Computed values

At the r2SCAN0 level, cubic BaTiO₃ shows a calculated minimum vertical band gap of 4.270 eV. Measurements on it find a band gap of 3.41 eV (thermal gap from high-temperature equilibrium conductivity (above 600 C), conductivity minimum vs PO2). According to PET-OMat-S (machine-learned potential), Pt2PdNiSi4 (Pm) (-1% biaxial strain in the (010) plane) has a strain-induced change in total energy of 1.535 meV atom⁻¹ and an average in-plane stress (tensile positive) of -1.714 GPa. According to LDA, Ni₄Sb₃S₅ (R3, rhombohedral) has a DOS within ~0.4 eV of E_F of 0.531 states/eV per atom. At the PET-MAD-S 1.6 (machine-learned potential) level, InAlB2As4 (R3m) shows a single-crystal elastic constant C44 of 39.44 GPa, a Poisson's ratio (Hill) of 0.262, a Vickers hardness (empirical model) of 7.037 GPa, a polycrystalline P-wave velocity of 5.391 km s⁻¹, a transverse wave speed c_T in a polycrystalline solid of 3.060 km s⁻¹ and a Θ_D (elastic) of 377.5 K. At the r²SCAN level, ordered VSn₀.₅Ge₀.₅ (Pmmm, orthorhombic) (at 12 GPa) shows a DOS within ~0.2 eV of E_F of 0.722 states/eV per atom and an average Fermi velocity of 4.093 10⁵ m/s. According to LDA, InAlNSb (P3m1) (-1% uniaxial strain along [0001]) has a DOS within ~0.2 eV of E_F of 0.218 states/eV per atom, a strain-induced change in total energy of 0.706 meV atom⁻¹ and a stress along the uniaxial loading direction (positive for tension) of -1.261 GPa. At the MEAM (force field) level, Fe₁₃Co₃ (P4/mmm, tetragonal) shows a mean atomic volume of 11.6 Å^3/atom. According to LAK, AgCuPdSn (Pm, monoclinic) has a DOS within ~0.2 eV of E_F of 0.332 states/eV per atom. According to LDA, SnS₂ (I4̄2d, tetragonal) (remark: doubtful: it includes the strain energy of another functional's geometry) has a formation energy of -0.38 eV per atom. Experiment gives SnS2 (berndtite, P-3m1) a formation enthalpy of -40 kcal/mol, or -0.578 eV/atom. At the PBE+U level, NaMnP2O7 (P-1) shows a mean atomic volume of 12.1 Å^3/atom. In the lab, it shows a volume of 12.18 Å³/atom (diffraction). According to GGA-PBEsol, InGa₅P₃As₃ (Pm, monoclinic) (+3% uniaxial strain along [001]) has a mean atomic volume of 22.5 Å^3/atom. At the LDA level, In₅ScN₆ (P31m, trigonal) shows a calculated minimum vertical band gap of 0.779 eV. At the GGA-PBE level, HfFe2 (Fd-3m) (remark: doubtful: it includes the strain energy of another functional's geometry) shows a formation energy of -0.32 eV per atom. At the GGA-PBEsol level, HfZr₂Ti₂N₅ (R3̄m, rhombohedral) (-2.4% biaxial strain in the (0001) plane) shows a DOS within ~0.2 eV of E_F of 0.367 states/eV per atom, a strain-induced change in total energy of 20.17 meV atom⁻¹ and an average in-plane stress (tensile positive) of -12.50 GPa. At the SevenNet-l3i5 (machine-learned potential) level, ThBiSe (P4/nmm, tetragonal) shows a formation energy of -1.07 eV per atom. According to GGA-PBEsol, Sr2RuO4 (Fmmm) (on the lattice of Ca2RuO4) has a calculated electronic band gap of 0.00 eV. At the r2SCAN+rVV10 level, InB2N3 (P63/mcm) shows a directional harmonic mean hole mass ⟨1/m_h*⟩⁻¹ of 1.091 m₀. According to optB88-vdW, WC-type NbN has a mean atomic volume of 11.0 Å^3/atom. Measurements on NbN (P-6m2) find a volume of 10.44 Å³/atom (diffraction). According to MACE-MPA-0 (machine-learned potential), GeSc2Se2Te2 (I-4m2) (-0.75% biaxial strain in the (001) plane) has a mean atomic volume of 26.4 Å^3/atom. According to SCAN, Ag₂CuAl (P3m1, trigonal) has a DOS within ~0.2 eV of E_F of 0.199 states/eV per atom and an average Fermi velocity of 10.64 10⁵ m/s. According to PBE+D3(BJ), ScCl (R-3m) has a length of lattice vector a of 3.461 Å, a c-axis length of 26.35 Å, a theoretical density of 2.931 g/cm^3 and an average nearest-neighbour interatomic distance of 2.571 Å. When it is measured, a = 3.473, c = 26.71 Å (single crystal, X-ray diffraction). According to GGA-PBEsol, ZrTi₂N₃ (C2/m, monoclinic) (-2.4% biaxial strain in the (010) plane) has a mean atomic volume of 9.9 Å^3/atom. At the MACE-MPA-0 (machine-learned potential) level, YSc3In2N6 (Cm) shows a B_0 of 166 GPa. According to GGA-PBE, Li2InAlS4 (I-4) (remark: doubtful: it includes the strain energy of another functional's geometry) has a formation energy of -1.12 eV per atom.